First-principles data

Task: estimate the GGA-PBEsol result for Fe₂AsI [P6̄m2].
Answer: mean atomic volume 17.6 Å³/atom

Q: What does EAM (force field) give for Co₇PtPd₆ [P4/mmm] (at 4 GPa)?
A: The mean atomic volume is 12.9 Å³/atom.

Q: What does PET-OMAD-S (machine-learned potential) give for Y₃Si₂Cl [P3̄m1]?
A: The mean atomic volume is 23.7 Å³/atom.

Q: What does MACE-MPA-0 (machine-learned potential) give for ordered Na₀.₅Li₀.₅Mn₂S₄ [F4̄3m] (at 5 GPa)?
A: The mean atomic volume is 17.1 Å³/atom.

When MnTe (P63/mmc) is measured, the volume is 25.20 Å³/atom (diffraction).
Task: estimate the GGA-PBEsol result for MnTe [P6₃/mmc].
Answer: mean atomic volume 21.5 Å³/atom

Q: What does PBE+D3(BJ) give for PbHgI4 [R-3m]?
A: The mean atomic volume is 38.7 Å³/atom.

As measured, unstrained LaGaO3 (Pnma) has a volume of 11.74 Å³/atom (diffraction).
Q: What does MACE-MPA-0+D3(BJ) (machine-learned potential) give for LaGaO₃ [Imma] (uniaxial strain ε = +0.75% along [001])?
A: The mean atomic volume is 11.9 Å³/atom.

Task: estimate the PET-OMAD-S (machine-learned potential) result for ordered PdGe₀.₅Si₀.₅ [P2₁] ((001) biaxial strain, ε = -0.8%) (remark: doubtful: it relaxed to a cell whose proportions differ from the given one's by over 8%).
Answer: mean atomic volume 14.7 Å³/atom

Q: What does GGA-PBEsol give for InPS₂ [P6̄m2]?
A: The mean atomic volume is 19.6 Å³/atom.

Task: estimate the GGA-PBE result for HfTi2Si2 [I4/mmm].
Answer: mean atomic volume 16.6 Å³/atom

Task: estimate the GGA-PBE result for HfSiC₂ [P3m1] ((0001) biaxial strain, ε = -1.5%).
Answer: mean atomic volume 12.9 Å³/atom

Q: What does AM05 give for TiTaSi [Pnma]?
A: The mean atomic volume is 15.9 Å³/atom.

Task: estimate the PW91 result for ordered Hf₀.₂₅Zr₀.₅Ti₀.₂₅Si₂ [Amm2].
Answer: mean atomic volume 16.3 Å³/atom

Q: What does r2SCAN meta-GGA give for WPt [Pmma] (-2% biaxial strain in the (100) plane)?
A: The mean atomic volume is 14.9 Å³/atom.

Measurements on Pt2Si (I4/mmm) at ambient pressure find a volume of 15.49 Å³/atom (diffraction).
Q: What does GGA-PBE give for tetragonal Pt₂Si (at 10 GPa)?
A: The mean atomic volume is 15.1 Å³/atom.

Q: What does GGA-PBEsol give for In₃Cu₅O₄ [Cm] (at 1.5 GPa)?
A: The mean atomic volume is 15.2 Å³/atom.

Q: What does PET-OMat-S (machine-learned potential) give for V₄In₂BO [P3̄m1] (remark: doubtful: it relaxed to a cell whose proportions differ from the given one's by over 8%)?
A: The mean atomic volume is 15.0 Å³/atom.

Task: estimate the r2SCAN meta-GGA result for ordered Hg₀.₁₂₅Mg₀.₈₇₅Te [Pm].
Answer: mean atomic volume 33.9 Å³/atom

Task: estimate the GGA-PBEsol result for Sr3GeS [P3m1] (+2% biaxial strain in the (0001) plane).
Answer: mean atomic volume 35.4 Å³/atom

Q: What does GGA-PBEsol give for W₂MoSi₆ [C2/m] (uniaxial strain ε = -1.5% along [100])?
A: The mean atomic volume is 13.2 Å³/atom.

Task: estimate the GGA-PBE result for ordered Si₀.₅Ge₀.₅ [P3m1].
Answer: mean atomic volume 22.1 Å³/atom

In the lab, LiGaO2 (Pna21) shows a volume of 10.75 Å³/atom (diffraction).
Q: What does GGA-PBE give for LiGaO₂ [P3m1]?
A: The mean atomic volume is 11.2 Å³/atom.

Q: What does GGA-PBE give for Li₂MgIn [Fm3̄m]?
A: The mean atomic volume is 18.9 Å³/atom.

In experiments on unstrained GaP (F-43m), the volume is 20.24 Å³/atom (diffraction).
Q: What does PBEsol+D3(BJ) give for zinc-blende GaP ((001) biaxial strain, ε = -2%)?
A: The mean atomic volume is 19.7 Å³/atom.